Computed values

NaCuSe in P6̄m2, no. 187 by SevenNet-l3i5 (machine-learned potential) → average volume per atom 21.0 A^3/atom [lab value: NaCuSe (P4/nmm): volume 19.11 Å³/atom (diffraction)]
MnNi₃Ga₂ in P3̄m1, no. 164 by OFR2 → magnetic moment 0.67 μB per atom
Au4In7Cu in P-43m by r²SCAN+SOC → electronic DOS in a window of about ±0.4 eV centered on the Fermi energy 0.363 states/eV per atom
GdNi₄In in F4̄3m, no. 216 by GGA-PBEsol → magnetic moment 1.16 μB per atom [lab value: saturation moment per atom 1.15 μB (powder, 2 K, SQUID magnetometry)]
Al₂B₂P₃As in P3m1, no. 156 by HSE06 → theoretical lowest direct bandgap 1.000 eV
ordered InAs₀.₂₅Sb₀.₇₅ in I4̄2m, no. 121 by HSE06 → average volume per atom 33.2 A^3/atom
B₄P₂AsSb in P3m1, no. 156 by PET-OMat-S (machine-learned potential) → C44 98.89 GPa, polycrystalline Poisson's ratio ν (Hill average) 0.162, Vickers hardness HV from an empirical formula 17.18 GPa, polycrystalline longitudinal sound velocity 7.920 km s⁻¹, polycrystalline transverse sound velocity 5.032 km s⁻¹, elastic Debye temperature θD 684.4 K
ZnPbSn₂P₃Sb in P1, no. 1, biaxial ε∥ = +1%, (100) plane by LDA → average volume per atom 25.9 A^3/atom